HSE06 gives K2MgCrF6 (P4/mmm) a max. atomic moment of 3.15 μ_B, a saturation magnetization of 0.00 T and a min(E_non-FM) − E_FM of -16 meV per magnetic atom.
r²SCAN+rVV10 gives MnI2 (P42/nmc) a max. atomic moment of 4.38 μ_B, a saturation magnetization of 0.00 T and a min(E_non-FM) − E_FM of -64 meV per magnetic atom. Experimentally, MnI2 (trigonal, P-3m1) has an ordered moment of 4.6 μB (for Mn, 1.3 K).
r²SCAN+U predicts that KCoO2 (I-42d) has a max. atomic moment of 2.73 μ_B, a saturation magnetization of 0.00 T and a min(E_non-FM) − E_FM of -228 meV per magnetic atom.
r²SCAN+U predicts that V2MoO6 (P21/c) has a max. atomic moment of 1.03 μ_B, a saturation magnetization of 0.50 T and a min(E_non-FM) − E_FM of 11 meV per magnetic atom.
r²SCAN+U+rVV10 predicts that MnNbI6 (manganese niobium iodide) (#58) (remark: the magnetic order is undecided) has a max. atomic moment of 4.55 μ_B, a saturation magnetization of 0.16 T and a min(E_non-FM) − E_FM of 0.0 meV per magnetic atom.
r²SCAN+U gives BaFe(SO4)2 (#2) (remark: the magnetic order is undecided) a max. atomic moment of 3.49 μ_B, a saturation magnetization of 0.00 T and a min(E_non-FM) − E_FM of 0.0 meV per magnetic atom.
r²SCAN+rVV10 predicts that CuCl2 (copper chloride) (#58) (remark: the magnetic order is undecided) has a max. atomic moment of 0.58 μ_B. In the lab, CuCl2 (monoclinic layered, C2/m) shows an ordered moment of 0.5 μB (for Cu, 2 K, neutron powder diffraction).
r2SCAN predicts that RbTiCl3 (rubidium titanium chloride) (#194) has a max. atomic moment of 1.36 μ_B and a saturation magnetization of 0.00 T.
r2SCAN predicts that CrHf2CN2 (#12) has a max. atomic moment of 2.19 μ_B, a saturation magnetization of 0.36 T, an absolute value of the spin polarization at E_F of 46 % and a min(E_non-FM) − E_FM of 5 meV per magnetic atom.
r²SCAN+U predicts that Ni7O8 (nickel oxide) (#123) has a max. atomic moment of 1.70 μ_B and an absolute value of the spin polarization at E_F of 74 %.
r2SCAN predicts that LaMgNi4H7 (F-43m) (remark: the magnetic order is undecided) has a max. atomic moment of 0.30 μ_B, a saturation magnetization of 0.00 T, an absolute value of the spin polarization at E_F of 0.0 % and a min(E_non-FM) − E_FM of -1 meV per magnetic atom.
r²SCAN+rVV10 gives Eu2H3S3Cl (Pm) a max. atomic moment of 6.84 μ_B, a saturation magnetization of 0.88 T and a min(E_non-FM) − E_FM of 2 meV per magnetic atom.
r²SCAN+U gives (H3O)V4O10 (#7) a max. atomic moment of 0.66 μ_B, a saturation magnetization of 0.00 T and a min(E_non-FM) − E_FM of -10 meV per magnetic atom.
r2SCAN predicts that MAX-phase Mn2GaC has a max. atomic moment of 2.38 μ_B, a saturation magnetization of 0.00 T, an absolute value of the spin polarization at E_F of 0.0 % and a min(E_non-FM) − E_FM of -21 meV per magnetic atom. Experiment gives Mn2GaC (P63/mmc) an ordered moment of 1.51 μB (film, 150 nm, for Mn, 300 K, neutron diffraction).
r²SCAN+rVV10 gives VOBr2 (Imm2) a max. atomic moment of 0.70 μ_B, a saturation magnetization of 0.00 T and a min(E_non-FM) − E_FM of -2 meV per magnetic atom.
PBE predicts that C15 EuIr2 has a max. atomic moment of 6.58 μ_B, a saturation magnetization of 1.30 T, an absolute value of the spin polarization at E_F of 73 % and a min(E_non-FM) − E_FM of 47 meV per magnetic atom.